Within GGA-PBEsol, Ni5 V1 (space group C2/m) (+0.5% strain applied along the [001] axis) (remark: without LO-TO splitting) is found to have a highest-frequency Γ mode without LO–TO splitting of 284 cm⁻¹. Within r²SCAN, Al1 Y2 Zn1 (space group Fm-3m) is found to have a volume per atom of 23 Å3/atom. Within r²SCAN, Mo6 Nb1 (space group R-3m) (remark: without LO-TO splitting) is found to have a highest-frequency Γ mode without LO–TO splitting of 243 cm⁻¹. Within SOGGA11-X, Cl2 Hg1 Mn1 (space group C2/m) (+0.8% equibiaxial strain in (010)) is found to have a magnetic moment per atom of 0.0 μB/atom. Within GGA-PBEsol, Ga2 Se1 Te2 (space group Cc) is found to have a ΔEf of -0.4 eV atom⁻¹. Within MS2, Cu1 Ga1 Mg2 Te4 (space group I-42m) is found to have a ΔEf of -0.6 eV atom⁻¹. Within GGA-PBEsol, titanium(III) nitride (TiN) (space group R3m) is found to have a density of electronic states g(E) within roughly 0.2 eV on either side of the Fermi level of 0.198 states/eV per atom, an avg. Fermi velocity vF of 2.798 10⁵ m/s, a direction-averaged ωp of 1.942 eV, a Drude ħω_p (ab-plane component) of 2.063 eV, a ħω_p,c of 1.674 eV and a directionally averaged resistivity–mean free path product of 37.29 10⁻¹⁶ Ω m². Experimentally, TiN (Fm-3m) has a plasma energy of 7 eV. Within LDA, ordered In0.2Ga0.8P0.6As0.4 (space group R3m) (remark: doubtful: it includes the strain energy of another functional's geometry) is found to have a ΔEf of -0.3 eV atom⁻¹. C1 N1 Ti2 (space group P-3m1) was studied in SevenNet-0 (machine-learned potential), where its ΔEf equals -1.4 eV atom⁻¹. P1 S1 (space group C2/c) (pressurized to 2 GPa) was studied in HSE06+D3, where its volume per atom equals 21 Å3/atom. In experiments on P1 S1 (C2/c) at ambient pressure, the volume is 23.57 Å³/atom (diffraction). Cd1 Pb4 S1 Te4 (space group R-3m) (pressurized to 6 GPa) was studied in HSE, where its theoretical Eg^dir equals 0.863 eV. Within GGA-PBEsol, beta-mercury(II) sulfide is found to have a mean phonon thermal conductivity κph at a temperature of 300 K of 1.730 W/(m·K) and a mean phonon thermal conductivity κph at 300 K, excluding phonon-isotope scattering of 1.735 W/(m·K). Within LDA, B2 cobalt monosilicide is found to have a magnetic moment per atom of 0.1 μB/atom. Within r²SCAN, IrCuAl2 (space group Fm-3m) is found to have a resistivity ρ at 300 K of 12 micro-ohm cm. Ca2 S3 Sr1 (space group P-3m1) was studied in GGA-PBEsol, where its theoretical Eg^dir equals 2.881 eV. Within PET-MAD-S 1.6 (machine-learned potential), Rh1 Ti2 (space group I4/mmm) (+0.5% equibiaxial strain in (100)) is found to have a min. optical phonon freq. at Γ (imag. as negative) of 181.5 cm⁻¹. Within r²SCAN, Na2AgCl3 (space group Immm) (-2% biaxial strain in the (001) plane) is found to have a min. optical phonon freq. at Γ (imag. as negative) of 60.87 cm⁻¹. Within HSE12, Ca1 Ge3 Mg1 (space group Pmn2_1) is found to have a theoretical band gap of 0.0 eV. ordered MgCl1.5Br0.5 (space group Pmm2) was studied in MGGAC, where its theoretical Eg^dir equals 5.744 eV. Bi1 F1 Te1 (space group P3m1) (+1.6% strain applied along the [11-20] axis) was studied in rVV10, where its theoretical Eg^dir equals 1.051 eV. Within r²SCAN, N3 Sc1 V2 (space group Immm) (cell parameters taken from ScTi2N3) is found to have a density of electronic states g(E) within roughly 0.2 eV on either side of the Fermi level of 0.678 states/eV per atom, a direction-averaged ωp of 4.459 eV and a directionally averaged resistivity–mean free path product of 8.639 10⁻¹⁶ Ω m². Within TM, YScIn2N4 (space group P2/m) (-1.2% biaxial strain in the (001) plane) is found to have an energy difference ΔE with respect to the unstrained lattice of 4.982 meV atom⁻¹ and a mean in-plane stress σ∥ (positive = tensile) of -4.877 GPa. ordered Al0.8Ga0.2N (space group Immm) ((001) in-plane biaxial strain of -3.6%, no out-of-plane cell relaxation) was studied in PET-OMAD-S+D3(BJ) (machine-learned potential), where its energy difference ΔE with respect to the unstrained lattice equals 49.97 meV atom⁻¹ and its mean in-plane stress σ∥ (positive = tensile) equals -29.13 GPa. Within rVV10, AlSiTe3 (space group C2/m) (+1.5% biaxial strain in the (001) plane) is found to have a min. optical phonon freq. at Γ (imag. as negative) of 57.93 cm⁻¹.